{"formula": "rock-salt CsCl", "sg": "Fm-3m", "case": "+2% biaxial strain in the (001) plane, other dimensions held", "lab value": "unstrained CsCl (Pm-3m): band gap = 8.1 eV", "xc": "HSE06@PBE", "calculated direct band gap [eV]": 6.193}
{"formula": "orthorhombic ordered Ge0.25Si0.75O2", "sg": "Cmmm, No. 65", "case": "+0.5% (001) biaxial strain", "xc": "DFT (PBEsol)", "a-axis length [Å]": 6.019, "b-axis length [Å]": 6.062, "c-axis lattice parameter [Å]": 5.459, "volumetric mass density [g/cm³]": 4.749, "average distance from each atom to its closest neighbor [Å]": 1.782, "minimum first-shell coordination distance d_min of Ge [Å]": 1.859}
{"formula": "alpha-cadmium sulphate", "case": "uniaxial strain ε = -3% along [001]", "lab value": "unstrained CdSO4 (Pmn21): volume = 12.12 Å³/atom (diffraction)", "xc": "DFT (PBE)", "mean atomic volume [Å³ per atom]": 13}
{"formula": "α-gallium(III) nitride", "case": "(11-20) in-plane biaxial strain of +3.6%, no out-of-plane cell relaxation", "lab value": "unstrained GaN (P63mc): band gap = 3.44 eV (direct)", "xc": "HSE06@PBE", "calculated direct band gap [eV]": 2.456}